How well do first-principles methods describe C8H24Cl6N2Re (Fm-3m)?

### Volume
| source | value | notes |
|---|---|---|
| r²SCAN+rVV10 | 12.98 Å³/atom | calculated |
| lab | 12.67 Å³/atom | diffraction |